Calculated properties

NaKSeS [P3m1, #156] by r2SCAN → average electron effective mass 0.29 m_0
ZnHfS2O [Cc, #9] by LDA → calculated E_gap 1.10 eV
Ru2Cu2Zn3Cd [Fmmm, #69] by AM05 → density of states N(E) averaged over approximately E_F ± 0.2 eV 0.421 states/eV per atom
rock-salt ScP [Fm-3m] by r2SCAN → V/N 18.9 Å³ per atom; vs lab value: volume = 18.74 Å³/atom (diffraction)
Mg2Zn2S3Se [R3m, #160] by r2SCAN → V/N 21.9 Å³ per atom
SnSi2 [I41/amd], -0.8% biaxial strain in the (110) plane by GFN1-xTB (tight binding) → V/N 24.8 Å³ per atom
CoPt8 [I4/mmm], at 10 GPa by r2SCAN → unit-cell edge length a 8.209 Å, c-axis length 3.853 Å, crystal density 20.72 g/cm³, ⟨d_NN⟩ 2.686 Å, d_min(Co–first shell) 2.697 Å, distance from cobalt to the furthest atom in its first coordination sphere 2.700 Å
NbRh2Al [Fm-3m, #225] by vdW-DF3-opt1 (remark: without LO-TO splitting) → highest-frequency Γ mode without LO–TO splitting 274 cm⁻¹
SrCdO2 [P3_121, #152] by MACE-MPA-0 (machine-learned potential) → lowest optical phonon frequency at Γ (imaginary shown as negative) 27.57 cm⁻¹
Sr2HfZr2O8 [C2/m] by MACE-MPA-0 (machine-learned potential) → bulk modulus B 99 GPa
NiCuGe [Amm2, #38] by PBEsol → V/N 13.8 Å³ per atom
chalcopyrite silver aluminium diselenide by r2SCAN → V/N 24.6 Å³ per atom; vs lab value: volume = 23.83 Å³/atom (diffraction)